Calculated properties

formula  symmetry  method  remark  result  expt.
Mg7NiO8  P4/mmm  r²SCAN+U  -  maximum atomic magnetic moment μ$_{max}$ 1.66 Bohr magnetons; saturation magnetization 0.00 T; energy gain of the FM state over the most stable alternative spin configuration -94 meV per magnetic atom  -
L21 Ru$_2$SiV  -  r2SCAN  the magnetic order is undecided  maximum atomic magnetic moment μ$_{max}$ 0.94 Bohr magnetons; saturation magnetization 0.00 T; absolute value of the spin polarization at E$_F$ 0.00 %; energy gain of the FM state over the most stable alternative spin configuration -3 meV per magnetic atom  -
AlCo$_2$La  Pmma, no. 51  r2SCAN  the magnetic order is undecided  maximum atomic magnetic moment μ$_{max}$ 1.72 Bohr magnetons; saturation magnetization 0.00 T; absolute value of the spin polarization at E$_F$ 0.00 %; energy gain of the FM state over the most stable alternative spin configuration -1 meV per magnetic atom  -
Ru$_3$SiZn$_2$  P$\bar{3}$m1, no. 164  r2SCAN  -  maximum atomic magnetic moment μ$_{max}$ 0.51 Bohr magnetons; saturation magnetization 0.21 T; absolute value of the spin polarization at E$_F$ 34 %; energy gain of the FM state over the most stable alternative spin configuration 4 meV per magnetic atom  -
CaFeO4  I41/amd  r²SCAN+U  -  maximum atomic magnetic moment μ$_{max}$ 1.38 Bohr magnetons; saturation magnetization 0.00 T; energy gain of the FM state over the most stable alternative spin configuration -17 meV per magnetic atom  -
Al$_4$Eu  I4/mmm, no. 139  r2SCAN  the magnetic order is undecided  maximum atomic magnetic moment μ$_{max}$ 6.85 Bohr magnetons; saturation magnetization 0.78 T; absolute value of the spin polarization at E$_F$ 20 %; energy gain of the FM state over the most stable alternative spin configuration 7 meV per magnetic atom  saturation moment per atom 1.4 μB (tetragonal BaAl4-type, single crystal, 1.8 K, magnetisation isotherms up to 7 T)
VZn$_4$Zr  P4/mmm, no. 123  r2SCAN  -  maximum atomic magnetic moment μ$_{max}$ 1.99 Bohr magnetons; saturation magnetization 0.00 T; absolute value of the spin polarization at E$_F$ 0.00 %; energy gain of the FM state over the most stable alternative spin configuration -183 meV per magnetic atom  -
I$_2$Mn$_{10}$Pd$_{33}$Rh  Amm2, no. 38  r2SCAN  the magnetic order is undecided  maximum atomic magnetic moment μ$_{max}$ 4.21 Bohr magnetons; saturation magnetization 0.01 T; absolute value of the spin polarization at E$_F$ 1 %; energy gain of the FM state over the most stable alternative spin configuration -38 meV per magnetic atom  -
Co$_8$Ge  C2/m, no. 12  r2SCAN  -  maximum atomic magnetic moment μ$_{max}$ 1.96 Bohr magnetons; saturation magnetization 1.63 T; absolute value of the spin polarization at E$_F$ 57 %; energy gain of the FM state over the most stable alternative spin configuration 15 meV per magnetic atom  -
La$_4$O$_{16}$SiV$_3$  P1, no. 1  r²SCAN+U  the magnetic order is undecided  maximum atomic magnetic moment μ$_{max}$ 0.40 Bohr magnetons; saturation magnetization 0.04 T; energy gain of the FM state over the most stable alternative spin configuration 0.0 meV per magnetic atom  -
AsCeGeO$_6$  P312, no. 149  HSE06  the magnetic order is undecided  maximum atomic magnetic moment μ$_{max}$ 0.95 Bohr magnetons; saturation magnetization 0.11 T; energy gain of the FM state over the most stable alternative spin configuration 0.0 meV per magnetic atom  -
Ca$_3$GdNaO$_{16}$Pd$_{11}$  Cm, no. 8  r2SCAN  the magnetic order is undecided  maximum atomic magnetic moment μ$_{max}$ 6.89 Bohr magnetons; saturation magnetization 0.21 T; energy gain of the FM state over the most stable alternative spin configuration -3 meV per magnetic atom  -
B$_6$Co$_{21}$Ge$_2$  Fm$\bar{3}$m, no. 225  r2SCAN  -  maximum atomic magnetic moment μ$_{max}$ 2.09 Bohr magnetons; saturation magnetization 1.03 T; absolute value of the spin polarization at E$_F$ 48 %; energy gain of the FM state over the most stable alternative spin configuration 26 meV per magnetic atom  saturation moment per atom 0.406 μB (tau (Cr23C6 type), per Co atom, extrapolated to 0 K and infinite field)
O$_{13}$Sr$_5$V$_3$  P6$_3$/m, no. 176  r2SCAN  -  maximum atomic magnetic moment μ$_{max}$ 0.89 Bohr magnetons; saturation magnetization 0.00 T; energy gain of the FM state over the most stable alternative spin configuration -5 meV per magnetic atom  -
Al$_2$Au$_2$Fe  I4/mmm, no. 139  r2SCAN  -  maximum atomic magnetic moment μ$_{max}$ 1.36 Bohr magnetons; saturation magnetization 0.00 T; absolute value of the spin polarization at E$_F$ 0.00 %; energy gain of the FM state over the most stable alternative spin configuration -80 meV per magnetic atom  -
ordered Ba$_{0.5}$Sr$_{1.5}$MnTiO$_6$  Pmmm, no. 47  r2SCAN  -  maximum atomic magnetic moment μ$_{max}$ 2.43 Bohr magnetons; saturation magnetization 0.00 T; energy gain of the FM state over the most stable alternative spin configuration -53.8 meV per magnetic atom  -